At the HSE06@PBE level, KBiS2 (R-3m) shows a calculated smallest direct gap of 2.459 eV. Measurements on KBiS2 (alloy, Fm-3m) find a band gap of 1.23 eV (diffuse reflectance).
According to HSE, diindium pentatelluride(100) surface (I4/m) (12.0 Å thick) has a calculated smallest direct gap of 1.772 eV.
At the HSE06@PBE level, a freestanding sheet of mercuric sulfate (Pmn21) (2-layer slab) shows a calculated smallest direct gap of 3.949 eV.
According to GGA-PBEsol, ordered Ca0.5Sr0.5O2(100) surface (I422) (12.1 Å thick) has a calculated smallest direct gap of 2.509 eV.
According to PBE0@PBE, a sheet of In2SeS (R3m) (3 layers) has a calculated smallest direct gap of 2.189 eV.
At the vdW-DF2 level, Au2Cs2Br3Cl3 (Fmm2) shows a calculated smallest direct gap of 0.841 eV.
According to HSE06@PBE, Bi2Sb2Se3Te3(010) surface (Cm) (4.2 Å thick) has a calculated smallest direct gap of 2.378 eV.
At the HSE06@PBE level, Zn2BeS3(11-20) surface (P3m1) (5.5 Å thick) shows a calculated smallest direct gap of 3.770 eV.
At the HSE06@PBE level, Al2GaP3(100) surface (I-4m2) (3.9 Å thick) shows a calculated smallest direct gap of 3.083 eV.
According to GGA-PBEsol, the (100) surface of La4N3H3 (P2/m) (6.0 Å film) has a calculated smallest direct gap of 1.804 eV.
According to r2SCAN+D3(BJ), a freestanding sheet of ordered SnS0.5Se1.5 (Pc) (1 monolayer) has a calculated smallest direct gap of 1.303 eV.
According to HSE06@PBE, AlBN2 (Cm) has a calculated smallest direct gap of 4.161 eV.
According to HSE06@PBE, PdPtSe4(010) surface (P21/c) (11.8 Å thick) has a calculated smallest direct gap of 0.972 eV.
According to PBEsol+D3(BJ), rocksalt magnesium telluride has a calculated smallest direct gap of 2.140 eV. In experiments on MgTe (F-43m), the band gap is 3.5 eV (quoted in the Experimental column of Table 1).
At the HSE06@PBE level, wurtzite zinc telluride (P63mc) shows a calculated smallest direct gap of 1.938 eV. When ZnTe (P63mc) is measured, the band gap is 2.3 eV (nanostructure, micro-photoluminescence of single nanowires at room temperature).
At the HSEsol level, the (001) surface of α-cristobalite SiO2 (P41212) (5.2 Å film) shows a calculated smallest direct gap of 5.173 eV. In experiments on bulk SiO2 (P42/mnm), the optical gap is 8.75 eV (single crystal, 290 K, optical absorption threshold).